UCo2Ge2 (I4/mmm): calculated and measured properties

Lattice constant a. Calculations give 3.966 Å with PBEsol. In the lab it is 4.008 Å (diffraction) and 4.01 Å (LT, ThCr2Si2 type).